B3As2Sb [Imm2]; DFT (LDA); volume: 14.7 A^3/atom
BaMgAsF [P4/nmm]; r²SCAN+SOC; volume: 23.2 A^3/atom
ScZrTaO6 [P4_2nm], -1.2% biaxial strain in the (001) plane; DFT-r2SCAN; volume: 12.0 A^3/atom
W2IrNi [Pmmm]; DFT (LDA); volume: 13.7 A^3/atom
ZnGa2SiN4 [Pmm2]; DFT-PBEsol; volume: 10.9 A^3/atom
SrCO3 [Ama2]; DFT-HSE06; volume: 14.5 A^3/atom; vs lab value: SrCO3 (Pnma): volume 12.76 Å³/atom (diffraction)
MnReRh4Al6 [I4/mmm]; DFT-r2SCAN; volume: 13.4 A^3/atom
La6CuNi3 [Amm2]; DFT-r2SCAN; volume: 26.3 A^3/atom